1. RbLiHgF6 (P312), at the lattice parameters of KLiHgF6: HSEsol computed bandgap energy 0.0 eV
2. Co2ZnSn (Fm-3m): DFT-HSE06 computed bandgap energy 0.0 eV
3. Ta3W5 (Im-3m): DFT-HSE06 computed bandgap energy 0.0 eV
4. Rb2SeCl4Br2 (I4/mmm): DFT (LDA) computed bandgap energy 2.0 eV
5. TiC (P-6m2): DFT-HSE06 computed bandgap energy 0.0 eV
6. SrSnO3 (Imma), under +2.25% shear between [001] and [100]: LC-ωPBE computed bandgap energy 9.0 eV [experimental value: unstrained SrSnO3 (Pnma): band gap = 4.1 eV]
7. InSbGeTe4 (R3m), +2% biaxial strain in the (0001) plane, other dimensions held: DFT-HSE06 computed bandgap energy 0.6 eV
8. PdPt5Ge3 (Amm2): DFT-HSE06 computed bandgap energy 0.0 eV